Simulation summary

crystal & space group & case & functional & remark & result & experiment \\
\hline
CaCO3 (calcium carbonate) & No. 62 & - & r2SCAN & - & lattice constant a 6.601 Å; lattice constant b 8.517 Å; lattice constant c 4.443 Å; density 2.662 g/cm³; mean distance to the nearest neighbour 1.504 Å; shortest distance from O to its first shell of neighbours 1.283 Å & a = 5.739, b = 4.962, c = 7.971 Å (diffraction, on the paper's own axes), density = 2.93 g/cm³ (aragonite, mineral specific gravity) \\
NbSiC2 & No. 156 & +1% isotropic strain within the (0001) plane & PBE & - & lattice constant a 3.244 Å; lattice constant c 16.49 Å; density 4.809 g/cm³; mean distance to the nearest neighbour 1.974 Å; shortest distance from C to its first shell of neighbours 1.906 Å; longest distance from C to its first shell of neighbours 2.155 Å & - \\
Sb3N5 & Cmcm & +2.4% uniaxial strain along [001] & PBEsol & - & lattice constant a 3.969 Å; lattice constant b 10.56 Å; lattice constant c 10.62 Å; density 6.498 g/cm³; mean distance to the nearest neighbour 2.058 Å; shortest distance from N to its first shell of neighbours 2.021 Å & - \\
Na2TaNbO6 & No. 25 & at p = 6 GPa & r2SCAN & - & lattice constant a 3.899 Å; lattice constant b 7.798 Å; lattice constant c 3.945 Å; density 5.755 g/cm³; mean distance to the nearest neighbour 2.048 Å; shortest distance from O to its first shell of neighbours 1.852 Å & - \\
anatase titanium dioxide & - & +1% isotropic strain within the (001) plane & PBEsol & - & lattice constant a 3.811 Å; lattice constant c 9.424 Å; density 3.876 g/cm³; mean distance to the nearest neighbour 1.943 Å; shortest distance from O to its first shell of neighbours 1.943 Å; longest distance from O to its first shell of neighbours 1.974 Å & unstrained TiO2 (anatase, I41/amd): a = 3.785, c = 9.514 Å, density = 3.9 g/cm³ (specific gravity) \\
In4AlSb5 & No. 44 & at p = 1.5 GPa & PBEsol & - & lattice constant a 4.527 Å; lattice constant b 22.56 Å; lattice constant c 6.357 Å; density 5.603 g/cm³; mean distance to the nearest neighbour 2.732 Å; shortest distance from In to its first shell of neighbours 2.783 Å & - \\
RuNiAl2 & No. 123 & -3% isotropic strain within the (001) plane & PBEsol & - & lattice constant a 2.882 Å; lattice constant c 5.823 Å; density 7.336 g/cm³; mean distance to the nearest neighbour 2.498 Å; shortest distance from Ru to its first shell of neighbours 2.517 Å; longest distance from Ru to its first shell of neighbours 2.912 Å & - \\
VRuNb2O8 & No. 71 & - & PBEsol & doubtful & lattice constant a 5.902 Å; lattice constant b 6.637 Å; lattice constant c 6.682 Å; density 5.910 g/cm³; mean distance to the nearest neighbour 1.967 Å; shortest distance from Ru to its first shell of neighbours 1.997 Å & - \\
NdV2Fe10 & Immm & - & PBE & - & lattice constant a 4.673 Å; lattice constant b 8.519 Å; lattice constant c 8.590 Å & - \\
BaMnSb2 & No. 139 & under uniaxial strain of -0.75% in the [110] direction & PBE & - & lattice constant a 4.452 Å; lattice constant c 24.70 Å; density 5.912 g/cm³; mean distance to the nearest neighbour 3.048 Å; shortest distance from Mn to its first shell of neighbours 2.734 Å; longest distance from Mn to its first shell of neighbours 2.734 Å & unstrained BaMnSb2 (D023, I4/mmm): a = 4.53, c = 24.34 Å \\
Sr5Cr2SbO10 & No. 139 & - & PBE+U & - & lattice constant a 5.406 Å; lattice constant c 17.78 Å & - \\
Ta (tantalum) & No. 229 & - & PBE & - & lattice constant a 3.319 Å; density 16.43 g/cm³; mean distance to the nearest neighbour 2.875 Å & a = 3.31 Å (bcc), density = 16.67 g/cm³ (293 K, X-ray) \\